crystal; symmetry; system; functional; remark; magnetic moment per atom [μB per atom]; measured
IrCoNb2Zr2Si4; C222, No. 21; -; HSE06; -; 0.3; -
L11 NiCu; -; -; optB88-vdW; doubtful; 0.1; -
L12 Mn3Ge; Pm-3m, No. 221; -2.4% strain applied along the [001] axis; SCAN+rVV10; -; 1.8; unstrained Mn3Ge (D0_22, I4/mmm): saturation moment per atom 0.23 μB (298 K, composition Mn3.4Ge)
NiPd2; I4/mmm, No. 139; +2% strain applied along the [001] axis; r²SCAN; -; 0.5; -
NiGa2S4; C2/m; -1.5% uniaxial strain along [010]; PBE0; -; 0.0; -
Au7Fe; Fm-3m, No. 225; -; PBEsol+SOC; not the ground state; 0.4; -
HfCo2Ag; P4/mmm; on the lattice of HfCo2Cu; r2SCAN+SOC; -; 0.2; -
Co2FeSi; Fm-3m; -; rSCAN; -; 1.5; saturation moment per atom 1.492 μB (L2_1 Heusler, 5 K, SQUID magnetometry)
AuMn3N; P-4m2, No. 115; -; optB88-vdW; -; 0.0; -
Bi2Mn2Ba; I4/mmm, No. 139; at 2 GPa; HISS; -; 0.0; -
Mn2CoZn; P4mm; +1.5% biaxial strain in the (100) plane; LDA; -; 2.0; -
RuPrSi; P4/nmm, No. 129; at the lattice parameters of PrCoSi; MS-B86bl; 4f moments left out; 0.0; -
Heusler InCo2Fe; -; -; r²SCAN; -; 1.4; -
AgNi5; Cmmm, No. 65; at the lattice parameters of Ni5In; r²SCAN; -; 0.6; -
EuCa3Zn2; P4mm; -; LDA (VWN); -; 1.2; -
V3PtS3Se5; P3m1; -; LDA; -; 0.2; -